Computed values

When NaScO$_2$ (space group C2/c) is calculated with r²SCAN+rVV10, the volume is 11.2 Å³ per atom. Measurements on NaScO2 (R-3m) find a volume of 11.77 Å³/atom (diffraction).
When Na$_2$MgGeS$_4$ (space group I$\bar{4}$) is calculated with rev-vdW-DF2, the volume is 23.7 Å³ per atom.
We ran r²SCAN+rVV10 on Ge$_2$TeSe (space group R3m) and found that its volume is 25.0 Å³ per atom.
When Na3Sm2(BO3)3 (space group Ima2) is calculated with r2SCAN, the volume is 11.6 Å³ per atom.
We ran r2SCAN on TiNbRu2 (space group P4/mmm) and found that its volume is 15.1 Å³ per atom.
When Na3BO3 (space group Cmc21) is calculated with r2SCAN, the volume is 11.9 Å³ per atom. Measurements on Na3BO3 (P21/c) find a volume of 12.18 Å³/atom (diffraction).
When LiAcSb$_2$Se (space group P4/nmm) is calculated with r²SCAN+rVV10, the volume is 26.6 Å³ per atom.
We ran r2SCAN on Li$_2$ThCd (space group Fm$\bar{3}$m) and found that its volume is 21.4 Å³ per atom.
We ran r2SCAN on ThNiIn (space group P$\bar{6}$2m) and found that its volume is 21.4 Å³ per atom.
When Na$_2$Te$_5$ (space group P$\bar{1}$) is calculated with r²SCAN+rVV10, the volume is 32.3 Å³ per atom.
When YCl$_3$ (space group R$\bar{3}$c) is calculated with r²SCAN+rVV10, the volume is 27.4 Å³ per atom. In the lab, YCl3 (C2/m) shows a volume of 31.05 Å³/atom (diffraction).
We ran r²SCAN+rVV10 on Ca$_3$Ga$_4$Se$_4$S$_5$ (space group P$\bar{3}$m1) and found that its volume is 24.0 Å³ per atom.